First-principles data

DFT (PBE) gives ordered Hf0.5Zr0.5O2 (space group P-4m2, no. 115) (uniaxial [100] strain of -1%) a lattice parameter c of 5.252 angstrom, a crystallographic density D_x of 8.135 g/cc, a nearest-neighbor distance averaged over all atoms of 2.072 angstrom, a shortest bond length from Zr to its first coordination sphere of 2.067 angstrom, a maximum distance from Zr to its first-shell neighbors of 2.084 angstrom and a ⟨ε_⊥⟩ of 0.353 %.
DFT (PBE) predicts that Pb2FeTaO6 (space group P4/mmm) (+1% biaxial strain in the (100) plane) has a lattice parameter c of 8.330 angstrom, a crystallographic density D_x of 9.333 g/cc, a nearest-neighbor distance averaged over all atoms of 2.133 angstrom, a shortest bond length from O to its first coordination sphere of 1.981 angstrom, a maximum distance from O to its first-shell neighbors of 2.158 angstrom and a strain perpendicular to the (100) plane of -0.617 %.
DFT (PBEsol) predicts that RbCuMnS2 (space group I-4m2) (-1% biaxial strain in the (100) plane) has a lattice parameter c of 13.29 angstrom, a crystallographic density D_x of 4.479 g/cc, a nearest-neighbor distance averaged over all atoms of 2.553 angstrom, a shortest bond length from Cu to its first coordination sphere of 2.346 angstrom, a maximum distance from Cu to its first-shell neighbors of 2.357 angstrom and a strain perpendicular to the (100) plane of 0.482 %.
DFT (PBEsol) predicts that Zr2Fe3Ga (space group P63/mmc, no. 194) (under biaxial strain of +0.8% in the (10-10) plane) has a lattice parameter c of 8.119 angstrom, a crystallographic density D_x of 8.067 g/cc, a nearest-neighbor distance averaged over all atoms of 2.570 angstrom, a shortest bond length from Fe to its first coordination sphere of 2.381 angstrom, a maximum distance from Fe to its first-shell neighbors of 2.917 angstrom and a strain perpendicular to the (10-10) plane of -0.527 %.
DFT (PBE) predicts that ordered Ge0.7Si0.3 (space group R3m, no. 160) (under biaxial strain of +1% in the (11-20) plane) has a lattice parameter c of 49.47 angstrom, a crystallographic density D_x of 4.275 g/cc, a nearest-neighbor distance averaged over all atoms of 2.442 angstrom, a shortest bond length from Ge to its first coordination sphere of 2.445 angstrom, a maximum distance from Ge to its first-shell neighbors of 2.513 angstrom and a strain perpendicular to the (11-20) plane of -0.394 %.
DFT (PBEsol) gives MnZnTe2 (space group R-3m, no. 166) (remark: doubtful) a lattice parameter c of 20.24 angstrom.
DFT (PBE) gives ordered Na0.5Li0.5TaO3 (space group R3, no. 146) (uniaxial [11-20] strain of -1.5%) a lattice parameter c of 13.95 angstrom, a crystallographic density D_x of 6.994 g/cc, a nearest-neighbor distance averaged over all atoms of 1.991 angstrom, a shortest bond length from O to its first coordination sphere of 1.922 angstrom, a maximum distance from O to its first-shell neighbors of 2.303 angstrom and a ⟨ε_⊥⟩ of 0.309 %.
DFT (LDA) gives ordered BaZr0.5Ti0.5O3 (space group P4/mmm, no. 123) (uniaxial [100] strain of +1.2%) a lattice parameter c of 4.070 angstrom, a crystallographic density D_x of 6.301 g/cc, a nearest-neighbor distance averaged over all atoms of 2.163 angstrom, a shortest bond length from Ti to its first coordination sphere of 1.965 angstrom, a maximum distance from Ti to its first-shell neighbors of 2.035 angstrom and a ⟨ε_⊥⟩ of -0.289 %.
DFT (PBE) predicts that MnZn3 (space group P4/mmm, no. 123) (under biaxial strain of +2.25% in the (100) plane) has a lattice parameter c of 3.746 angstrom, a crystallographic density D_x of 7.371 g/cc, a nearest-neighbor distance averaged over all atoms of 2.671 angstrom, a shortest bond length from Zn to its first coordination sphere of 2.671 angstrom, a maximum distance from Zn to its first-shell neighbors of 2.749 angstrom and a strain perpendicular to the (100) plane of -1.824 %.
DFT (PBE) predicts that hexagonal WO3 (space group P6/mmm, no. 191) (uniaxial [11-20] strain of -1%) has a lattice parameter c of 3.836 angstrom, a crystallographic density D_x of 6.297 g/cc, a nearest-neighbor distance averaged over all atoms of 1.914 angstrom, a shortest bond length from W to its first coordination sphere of 1.906 angstrom, a maximum distance from W to its first-shell neighbors of 1.920 angstrom and a ⟨ε_⊥⟩ of 0.137 %. Experiment gives unstrained WO3 (P21/c) a density of 7.16 g/cm³ (specific gravity). Experiment gives unstrained WO3 (P6/mmm) a = 7.298, c = 3.899 Å (diffraction).
rev-vdW-DF2 predicts that ordered HfS0.6Se1.4 (space group P3m1, no. 156) (remark: doubtful) has a lattice parameter c of 30.53 angstrom.
DFT (PBEsol) predicts that AuInSn2 (space group P4mm, no. 99) (under biaxial strain of +1% in the (001) plane) has a lattice parameter c of 7.998 angstrom, a crystallographic density D_x of 9.773 g/cc, a nearest-neighbor distance averaged over all atoms of 3.040 angstrom, a shortest bond length from Au to its first coordination sphere of 2.958 angstrom, a maximum distance from Au to its first-shell neighbors of 3.421 angstrom and a strain perpendicular to the (001) plane of -1.746 %.